[PET-MAD-S 1.6 (machine-learned potential)] InTe (space group Fmm2) (remark: doubtful: it includes the strain energy of another functional's geometry): E_form = -0.49 eV per atom; vs measured: InTe (I4/mcm): formation enthalpy -17.2 kcal/mol, or -0.373 eV/atom (298 K)
[PET-OMAD-S (machine-learned potential)] Pd2CuSn4 (space group R-3m), at 2 GPa (remark: without LO-TO splitting): highest Γ-point phonon frequency = 235 cm^-1
[vdW-DF2] TiWCu (space group No. 107), cell parameters taken from TiWAl: near-Fermi-level density of states (DOS, window half-width ≈ 0.2 eV) = 1.371 states/eV per atom, mean Fermi velocity ⟨vF⟩ = 2.170 10⁵ m/s
[GLLB-SC] SrSe₃ (space group No. 113), cell parameters taken from SrS₃: theoretical Eg = 1.79 eV
[HSE06] AgZnVS4 (space group I-4): theoretical Eg = 1.11 eV
[PBEsol+DMFT] LaRu₂GeSi (space group No. 107), cell parameters taken from LaCo₂GeSi: highest long-lived on-site d-electron moment in the paramagnetic (PM) phase = 0.099 μB, maximum instantaneous local moment of a d shell = 1.459 μB, QP mass enhancement = 1.119
[MACE-MPA-0 (machine-learned potential)] Mn₃FeNi₂Al₆ (space group No. 65): V/N = 12.5 A^3/atom
[r2SCAN+D3(BJ)] VTe₄ (space group No. 15): theoretical Eg = 0.00 eV
[SCAN+rVV10] RbIn₂TlSe₄ (space group No. 187), -2% (10-10) biaxial strain: V/N = 26.9 A^3/atom
[PET-OMAD-S (machine-learned potential)] Al7P2As5 (space group R3m) (remark: without LO-TO splitting): highest Γ-point phonon frequency = 441 cm^-1
[PET-OMAD-S+D3(BJ) (machine-learned potential)] GaBP2 (space group R3m), +1% biaxial strain in the (0001) plane: orientation-averaged phonon thermal conductivity at room temperature = 51.90 W/m·K, in-plane (⊥ c) lattice thermal conductivity at room temperature = 53.13 W/m·K, κL along the c axis at room temperature = 49.46 W/m·K, Tr(κL)/3 at room temperature with zero isotopic mass variance = 55.64 W/m·K
[AM05] Ir3SnPb2 (space group R32): V/N = 20.2 A^3/atom
[LDA] MoCo₂NiAl₂ (space group No. 107): near-Fermi-level density of states (DOS, window half-width ≈ 0.4 eV) = 0.707 states/eV per atom, largest on-site spin moment = 0.000 μB, degree of spin polarisation around EF = 1.86 %
[mBJ] AgPO3 (space group C2/m): conduction-band effective mass = 0.54 m₀
[HSE06] BaCaCuGa (space group R3m): near-Fermi-level density of states (DOS, window half-width ≈ 0.2 eV) = 0.586 states/eV per atom, mean Fermi velocity ⟨vF⟩ = 3.756 10⁵ m/s
[DD-RSH-CAM] MgCdZn4Te6 (space group Pmm2): theoretical smallest direct gap = 2.471 eV
[LDA] NiCuAs₂ (space group No. 164): near-Fermi-level density of states (DOS, window half-width ≈ 0.2 eV) = 0.369 states/eV per atom, mean Fermi velocity ⟨vF⟩ = 6.786 10⁵ m/s
[rev-vdW-DF2] BaAg₂Ge₂ (space group No. 139): E_form = -0.35 eV per atom
[Hartree-Fock] gamma-Ni₂SiO₄, +0.8% (110) biaxial strain: largest on-site spin moment = 1.905 μB, strain energy per atom = 1.628 meV/atom, average in-plane stress (tensile positive) = 3.392 GPa; vs measured: unstrained Ni2SiO4 (Pnma): ordered moment 2.08 μB (for Ni, 2 K, neutron powder diffraction)
[WC] Li₃ClI₂ (space group No. 44): E_form = -1.69 eV per atom
[PET-OMAD-S (machine-learned potential)] Rb₂MgCdAs₂ (space group No. 115): Hill-averaged shear modulus GH = 15.98 GPa, aggregate Young's modulus Y (VRH) = 39.43 GPa, elastic tensor component C11 = 59.40 GPa, elastic tensor component C12 = 8.97 GPa, elastic tensor component C13 = 14.01 GPa, elastic tensor component C33 = 34.41 GPa
[WC] MoCo2B2 (space group I4/mmm): near-Fermi-level density of states (DOS, window half-width ≈ 0.2 eV) = 0.674 states/eV per atom
[SevenNet-0 (machine-learned potential)] BaCuZnSn (space group No. 160), cell parameters taken from BaCuZnAl (remark: without LO-TO splitting): highest Γ-point phonon frequency = 191 cm^-1
[GFN1-xTB (tight binding)] B5N3PAs (space group Imm2): conduction-band effective mass = 0.87 m₀